DFT results

Na2PdO3 (C2/m), Ca-for-Na substitution (Ca_Na) (site 2 of 3), 1 in 12 by r2SCAN+SOC (remark: doubtful: a missing or small moment may come from starting with too little spin, or none) -> substitutional energy -2.5 eV
RhNiCu2 (R-3m) by PET-OMat-S (machine-learned potential) -> cell volume per atom 12 Å^3/atom
scheelite-type strontium molybdate (I41/a), H-for-O substitution (H_O), 6.25% H by HISS -> computed gap between the highest occupied and lowest unoccupied levels 3.166 eV, M_tot per cell 1 μB
mitrofanovite Pt3Te4 by r2SCAN-L -> near-Fermi-level density of states (DOS, window half-width ≈ 0.4 eV) 0.354 states/eV per atom
silicon pyrophosphate (SiP2O7) (P21/c), Ga-for-Si substitution (Ga_Si), 1 in 4 by r2SCAN -> a-axis length 4.361 angstrom, unit cell dimension b 7.228 angstrom, lattice parameter c 6.346 angstrom, mean distance between the dopant and its 6 nearest neighbours 1.930 angstrom, relative change in mean atomic volume 3.168 %
V2ZnN (R-3m) by PET-OMat-S (machine-learned potential) -> G_Hill 79.24 GPa, E_Hill 200.1 GPa, elastic modulus C11 269.1 GPa, elastic modulus C12 59.12 GPa, elastic modulus C13 94.92 GPa, elastic modulus C33 227.4 GPa
SrPtAl3 (Fmm2) by r2SCAN -> near-Fermi-level density of states (DOS, window half-width ≈ 0.4 eV) 0.433 states/eV per atom, G_Hill 41.06 GPa, E_Hill 105.4 GPa, Voigt-Reuss-Hill Poisson ratio ν_VRH 0.284, longitudinal wave velocity of the polycrystalline aggregate 4.837 km/s, polycrystalline transverse sound velocity 2.658 km/s
SrFe2P4 (I4/mmm), Se-for-P substitution (Se_P), 1 in 16 by HSE06 -> near-Fermi-level density of states (DOS, window half-width ≈ 0.4 eV) 0.367 states/eV per atom
Y3InN (Pm-3m) by r2SCAN -> near-Fermi-level density of states (DOS, window half-width ≈ 0.4 eV) 0.395 states/eV per atom
(110)-oriented Co2Pt surface (I4/mmm), 9.3 Å film by HISS (remark: doubtful: the cells may be in different spin or electronic states, so their differences needn't come from the stated change) -> total magnetic moment per atom 1.5 μB per atom
GaS (Pnnm) by PET-MAD-S 1.6 (machine-learned potential) -> cell volume per atom 23 Å^3/atom [measured: GaS (P63/mmc): volume 21.57 Å³/atom (diffraction)]
(100)-oriented Hf4Fe surface (I4/m), 7.7 Å film by r2SCAN+rVV10 -> near-Fermi-level density of states (DOS, window half-width ≈ 0.2 eV) 0.897 states/eV per atom, spin polarization around the Fermi energy 13.39 %, largest on-site spin moment 1.266 μB
(110)-oriented Nb4CrN5 surface (I4/m), 9.7 Å film by v2-sregTM -> workfunction 3.5 eV
SrAu3Ge (C2/m), neutral Au antisite on the Ge site (Au_Ge), 30-atom cell by r2SCAN -> mean radial shift ⟨Δr⟩ of the defect's first neighbours (negative if inward) 0.132 angstrom, maximum host-atom displacement 0.169 angstrom
Co2Ni (I4/mmm), (110) surface, 8.6 Å film by AM05 (remark: doubtful: it includes the strain energy of another functional's geometry) -> surface energy σ 3.1 J/m²
MgIrCu2 (P4/mmm), neutral Mg-on-Cu antisite, 32-atom cell by r2SCAN -> mean radial shift ⟨Δr⟩ of the defect's first neighbours (negative if inward) 0.040 angstrom, maximum host-atom displacement 0.088 angstrom
aluminum nitride (AlN) (F-43m), Cr-for-Al substitution (Cr_Al), 1 in 27 by N12 -> substitutional energy 3.6 eV
Ca2Pd2Ge (C2/c) by PBEsol -> formation energy per atom -0.8 eV atom⁻¹
(010)-oriented CaLaO4 surface (Cm), 6.0 Å film by PBEsol -> computed bandgap 0.0 eV
Y3Zn4Al7 (P-1), neutral vacant Zn site (Va_Zn) (9-fold site), 28-atom cell, from the pure elements by vdW-DF-cx (remark: doubtful: it includes the strain energy of another functional's geometry) -> formation enthalpy 1.2 eV
TiWNi2Si2 (P21/m), (010) surface, 3.6 Å film by LDA -> workfunction 4.8 eV
Ta2BP (P63/mmc), neutral vacant Ta site (Va_Ta), 32-atom cell by HSE06 -> near-Fermi-level density of states (DOS, window half-width ≈ 0.4 eV) 0.258 states/eV per atom
PdGeBi (C2/m), (100) surface, 17.5 Å film by MACE-MPA-0 (machine-learned potential) -> surface energy σ 0.4 J/m²
MgMoN2 (P63/mmc), Fe substituting for Mo, 1 in 8 by PET-OMat-S (machine-learned potential) -> substitutional energy 3.6 eV